Computed values

With EAM (force field), we obtain for L12 PdCu3 (P = 3 GPa) a volume of 12 Å³/atom. Measurements on PdCu3 (Pm-3m) at ambient pressure find a volume of 12.56 Å³/atom (diffraction). With r2SCAN, we obtain for Sr3As2P (space group #189) a volume of 30 Å³/atom. With HSE06, we obtain for Fe2Pt (space group #65) a volume of 14 Å³/atom. Calculations on Cd2Hg2ZnS5 (space group #160) with r2SCAN+rVV10 yield a volume of 24 Å³/atom. Calculations on Al5As4Sb (space group I-4) (+1.6% uniaxial strain along [001]) with PBEsol yield a volume of 24 Å³/atom. Calculations on ordered PtSi1.25Ge0.75 (space group #215) with PBEsol yield a volume of 17 Å³/atom. Calculations on Be3Zn3S5Se (space group #156) with r2SCAN yield a volume of 17 Å³/atom. With PBEsol, we obtain for half-Heusler ZrPtPb a volume of 22 Å³/atom. With SCAN, we obtain for L12 yttrium trialuminide a volume of 19 Å³/atom. With PET-MAD-S 1.6 (machine-learned potential), we obtain for ordered Ba0.25Ca0.75Se (space group #123) (P = 6 GPa) a volume of 26 Å³/atom. With PBEsol, we obtain for Sc2InN3 (space group #164) (P = 4 GPa) a volume of 11 Å³/atom. With PBEsol, we obtain for plattnerite (lead dioxide) a volume of 14 Å³/atom. Measurements on it find a volume of 13.88 Å³/atom (diffraction). Calculations on tungsten digermanide (WGe2) (space group #139) (biaxial ε∥ = +2%, (001) plane) with LDA yield a volume of 15 Å³/atom. With HSE06, we obtain for Pb3Cd2S2Se3 (space group #160) a volume of 26 Å³/atom. With PET-OMat-S (machine-learned potential), we obtain for ThTeF2 (space group Pmmn) (-2.4% uniaxial strain along [001]) a volume of 20 Å³/atom. With HSE06, we obtain for Ba2O (space group #129) a volume of 42 Å³/atom.